| Formula | Symmetry | System | Method | Theoretical band gap [eV] | lab value |
|---|---|---|---|---|---|
| half-Heusler ScAuSn | F-43m, #216 | -2% [001] uniaxial strain | HSEsol | 0.19 | - |
| CaIrGe2 | R-3m, #166 | same cell size and shape as SrIrGe2 | WC | 0.00 | - |
| Zr3Sc2Zn | P4/mmm, #123 | - | PBEsol | 0.00 | - |
| PtAlO4 | Cmmm, #65 | - | rSCAN | 0.00 | - |
| RbRuO3 | R-3m | - | HSE06 | 0.00 | - |
| InAl3P2As2 | Amm2, #38 | - | LDA | 0.85 | - |
| AgCuAl6 | Fm-3m, #225 | - | HSE03 | 0.00 | - |
| In3PS3 | Cm, #8 | same cell size and shape as In3AsS3 | HSE06 | 1.35 | - |
| TaNi4Cu | F-43m | - | HSE06 | 0.00 | - |
| CsI2 | C2/m, #12 | - | HSEsol | 2.46 | - |
| Na4PdPtSe4 | Cm, #8 | - | HSE06 | 1.49 | - |
| LiHfIrGe | F-43m, #216 | [001], [110] shear strain component = +3% | HSE06 | 1.80 | - |
| YInO3 | Pnma | -1.5% biaxial strain in the (001) plane | DSH+SOC | 5.54 | unstrained YInO3 (P63cm): band gap = 3.8 eV (powder, diffuse reflectance edge) |
| RhCu2Ga | P4/mmm, #123 | - | LDA | 0.00 | - |
| fcc copper | - | - | MS0 | 0.00 | band gap = 0 eV (a metal, no gap) |
| Ag2HgSnS3Se | Cm | - | LDA (VWN) | 0.00 | - |